Computed values

formula	space group	case	measured	method	remark	result
PbCdSe2	I4/mcm, #140	-	-	r2SCAN meta-GGA	-	mean electron effective mass 0.24 m_e
GeSi2O6	C2, #5	+2.4% uniaxial strain along [001], other dimensions held	-	HSE06@PBE	-	computed band gap 6.6 eV
TaSi2C3	I-4m2, #119	-	-	DFT (PBE)	-	computed band gap 0.0 eV
V4Al2CO	P-3m1, #164	-	-	DFT (PBE)	-	volume 12 Å³/atom
MnCo2Ni	P4/mmm	-	-	DFT (PBEsol)	-	net magnetic moment 0.9 μB/atom
Ag3Sb	Pmm2, #25	-1.6% uniaxial strain along [100]	Ag3Sb (Pmm2): a = 3.008, b = 4.828, c = 5.214 Å (diffraction, on the paper's own axes); unstrained Ag3Sb (dyscrasite, Pmm2): density 9.75 g/cm³ (X-ray density from cell)	r2SCAN meta-GGA	-	lattice constant a 3.138 Å; lattice constant b 4.739 Å; lattice constant c 5.274 Å; density 9.429 g/cm³; mean distance to the nearest neighbour 2.925 Å; shortest distance from Sb to its first shell of neighbours 2.968 Å
Ge4SSe3	Pm	-	GeS0.25Se0.75 (alloy, Pnma): band gap 1.27 eV (nanostructure, diffuse reflectance)	GLLB-SC	-	computed band gap 1.8 eV
Mo2S2SeTe	P3m1, #156	-	-	PBE+D3(BJ)	-	volume 19 Å³/atom
Sr2CrVO6	Fm-3m, #225	-	-	DFT (PBE)	-	volume 12 Å³/atom
CsRbLi4I6	C2/m, #12	-	-	DFT (PBEsol)	-	computed smallest direct gap 3.788 eV
Fe4Co3Ni	P4/mmm, #123	-	-	DFT (PBEsol)	-	formation energy 0.0 eV/atom
W2MoO9	Cmmm, #65	-	-	PET-OMat-S (machine-learned potential)	without LO-TO splitting	highest zone-center phonon frequency 935 cm-1
InGa5As6	P3m1, #156	-1% uniaxial strain along [0001]	-	DFT (PBEsol)	-	mean transverse strain 0.144 %
Al4P3As	Amm2, #38	-	-	DFT (PBE)	-	static dielectric constant 11
SrLiSn	P63/mmc, #194	+1.5% biaxial strain in the (0001) plane, other dimensions held	-	TPSS	doubtful	density of states within about 0.4 eV of the Fermi level 0.228 states/eV per atom
α-Mg3Sb2	-	-0.5% biaxial strain in the (11-20) plane	unstrained Mg3Sb2 (P-3m1): volume 26.18 Å³/atom (diffraction)	r2SCAN meta-GGA	-	volume 26 Å³/atom
MnO	R-3m	-	ordered moment 4.61 μB (for Mn, 2 K, neutron powder diffraction)	HSE06 hybrid DFT	-	largest spin moment on one atom 4.255 μB
CdZnSSe	R3m	-	-	PET-OMat-S (machine-learned potential)	without LO-TO splitting	highest zone-center phonon frequency 261 cm-1
ZrMoO5	I4mm, #107	at 5 GPa	-	DFT (PBEsol)	-	lattice constant a 5.250 Å; lattice constant c 9.420 Å; density 3.418 g/cm³; mean distance to the nearest neighbour 1.838 Å; mean distance from the Zr site to its 5 nearest neighbours 1.994 Å
Ag3AuCu2Sn2	Pm, #6	+3% biaxial strain in the (010) plane	-	DFT (PBEsol)	doubtful	energy relative to the unstrained cell 7.671 meV/atom
CoPtB	Ima2, #46	-	-	BLYP	-	density of states within about 0.2 eV of the Fermi level 0.886 states/eV per atom
delta′-Ti2N	I41/amd, #141	-	volume 12.58 Å³/atom (diffraction)	PET-OMAD-S (machine-learned potential)	-	volume 12 Å³/atom
MnCu3N	P4/mmm, #123	-	-	SevenNet-l3i5 (machine-learned potential)	not the ground state	bulk modulus 185 GPa
LaOH	Fddd	at 9 GPa	-	optB88-vdW	-	mean electron effective mass 0.52 m_e
TeCl2	P42/mnm, #136	-	-	HSE06 hybrid DFT	-	computed smallest direct gap 1.692 eV
SnZnO2	P4mm	at 2 GPa	-	r²SCAN+D3(BJ)-ATM	-	volume 15 Å³/atom
RbSn2Sb3O12	R-3	-	-	MACE-MPA-0 (machine-learned potential)	-	shear modulus (Hill average) 21.67 GPa; Young's modulus (Hill average) 52.21 GPa; elastic constant C11 43.59 GPa; elastic constant C12 9.29 GPa; elastic constant C13 23.27 GPa; elastic constant C33 94.67 GPa
SiGe	R-3m, #166	-	-	GFN1-xTB (tight binding)	-	volume 23 Å³/atom
HfNb2VC4	R3m, #160	+1% biaxial strain in the (0001) plane, other dimensions held	-	DFT (PBE)	-	density of states within about 0.2 eV of the Fermi level 0.433 states/eV per atom; energy relative to the unstrained cell 4.472 meV/atom; mean in-plane stress, positive in tension 6.453 GPa
SrCaPt3O8	R3m, #160	-1.6% uniaxial strain along [11-20]	-	DFT (PBE)	doubtful: the k-points may have missed a band edge, or a crossing of bands	mean electron effective mass 2.24 m_e
NbRu3O8	R-3, #148	-	-	MACE-MPA-0 (machine-learned potential)	-	formation energy -1.4 eV/atom
Ni	P63/mmc, #194	no spin	Ni (Fm-3m): volume 10.94 Å³/atom (293 K, diffraction)	optB86b-vdW	-	volume 11 Å³/atom